Crystal, Symmetry, Case, Functional, Remark, Result, experiment
Ga1 In1 N4 Sc2, Amm2, -, HSE, -, calculated band gap 2.6 eV, -
Br1 Cl5 Cs2 Ru1, I4mm, "uniaxially strained by +1.5% along [100], zero transverse strain", AM05, -, net moment 0.2 μB/atom, -
Ge3 Hf2 Zr2, C2/m, -, r2SCAN-L, doubtful: it includes the strain energy of another functional's geometry, energy of formation -0.4 eV/atom, -
Al1 Mn1 Ni1 Rh1, Pmmm, -, DFT-LDA, without LO-TO splitting, top optical phonon 365 cm-1, -
Fe3 Mn1, P63/mmc, -, MEAM (force field), -, lowest optical phonon at the zone centre (negative if imaginary) 100.1 cm⁻¹, -
Au2 Ba1 P4, Fddd, pressurized to 4 GPa, HSE, -, calculated band gap 0.7 eV, -
Cd1 Hg1 S4 Zn2, Pm, -, GGA-PBEsol, -, volume 22 Å³/atom, -
Hg4 Mg3 Se7, R3m, R3m atomic arrangement with 29% mixed pairs, GGA-PBEsol, -, energy relative to the R3m order with 14% unlike pairs 1.824 meV/atom, -
Mo1 Rh4 Ti5, P4/mmm, -, SCAN, -, density of states within about 0.2 eV of the Fermi level 0.815 states/eV per atom, -
Cl6 Pt1 S2, P-1, pressurized to 1 GPa, r2SCAN+D3(BJ), doubtful, mean electron mass 0.77 m_e, -
C18H19I2FeN6O3S2, Cc, -, optPBE-vdW, -, largest spin moment on one atom 0.857 μB, -
Br1 H3 Pb1, Cmc21, pressurized to 7.5 GPa, DFT-LDA, -, volume 14 Å³/atom, -
In2 O1 Si1, I-42d, -, BEEF-vdW, -, volume 22 Å³/atom, -
Bi1 La2 Te2 Y1, Imm2, +2.4% [001] uniaxial strain, r²SCAN, -, calculated band gap 0.0 eV, -
Mg2 O4 Si1, P-3m1, -, SevenNet-l3i5+D3(BJ) (machine-learned potential), -, energy of formation -2.8 eV/atom, Mg2 O4 Si1 (Pnma): formation enthalpy -2174 kJ/mol (298 K)
Au1 Cd1 P1, P63/mmc, cell parameters taken from CaAuP, BLYP, -, density of states within about 0.2 eV of the Fermi level 0.435 states/eV per atom, -
Fe1 Hf1 Mn1 Sn2, I-4m2, -, DFT-LDA, -, volume 17 Å³/atom, -
Ge1 Nb1 O4, Cmmm, +2% (001) biaxial strain, r²SCAN, -, "density of states within about 0.2 eV of the Fermi level 0.241 states/eV per atom; energy relative to the unstrained cell 11.26 meV/atom; mean in-plane stress, positive in tension 8.812 GPa", -
Gd1 Pd1 Sn1, P-62m, -, GGA-PBEsol, -, volume 21 Å³/atom, Gd1 Pd1 Sn1 (Pnma): volume 22.08 Å³/atom (diffraction)
VMoTaO6, P42nm, -, SevenNet-l3i5 (machine-learned potential), not the ground state; doubtful: it relaxed to a cell whose proportions differ from the given one's by over 8%, volume 12 Å³/atom, -
Ba1 Mg1 Pb1, P4/nmm, -, HSE, -, elastic constant C33 45.07 GPa; elastic constant C44 18.53 GPa; Poisson's ratio (Hill average) 0.215; longitudinal speed of sound in a polycrystal 3.109 km/s; transverse speed of sound in a polycrystal 1.874 km/s; elastic Debye temperature 190.0 K, -
Cd1 Pb1 Se6 Sn4, C2/m, -, r²SCAN, -, onset of strong absorption (10 per μm) 1.191 eV; reflectance at 589 nm 54.72 %; refractive index at 589 nm 4.911; extinction coefficient at 589 nm 2.906; refractive index at 193 nm 1.015; extinction coefficient at 193 nm 1.449, -
Chevrel-phase Mo3Te4, -, -1.6% (11-20) biaxial strain, r2SCAN0, -, "energy relative to the unstrained cell 1.953 meV/atom; mean in-plane stress, positive in tension -0.859 GPa", -
Ag1 Ba1 Sc1 Se3, P21/m, +1.6% (001) biaxial strain, r²SCAN, -, volume 27 Å³/atom, -
C2 Hf1 Si1, Pmc21, -, HSE, -, calculated band gap 1.0 eV, -
S3 Sn1 Sr2, C2/c, -, MACE-MPA-0 (machine-learned potential), -, shear modulus (Hill average) 25.33 GPa; Young's modulus (Hill average) 63.51 GPa; Poisson's ratio (Hill average) 0.254; longitudinal speed of sound in a polycrystal 4.409 km/s; transverse speed of sound in a polycrystal 2.533 km/s; elastic Debye temperature 278.0 K, -
Sc4Se3Te3, R-3m, +0.75% biaxial strain in the (0001) plane, rev-vdW-DF2, -, "energy relative to the unstrained cell 0.831 meV/atom; mean in-plane stress, positive in tension 0.724 GPa", -
Co1 Mo5 Ti2, Pmmm, +1% [100] uniaxial strain, r²SCAN, -, volume 15 Å³/atom, -
C2 N2 Zn1, I-42d, pressurized to 12 GPa, rVV10, -, volume 13 Å³/atom, -
Ca2 O6 Pd1 Zr1, Fm-3m, -, HSE, -, calculated band gap 3.4 eV, -
Co1 Cu1 Ru1 Ti3, I4/mmm, I4/mmm atomic arrangement with 100% mixed pairs, rev-vdW-DF2, -, density of states within about 0.4 eV of the Fermi level 0.966 states/eV per atom; spin polarisation near the Fermi level 8.38 %; largest spin moment on one atom 0.519 μB, -
Co2 Ni1 Pd1 Pt2, P4mm, -0.75% (001) biaxial strain, PBEsol+SOC, -, net moment 0.9 μB/atom, -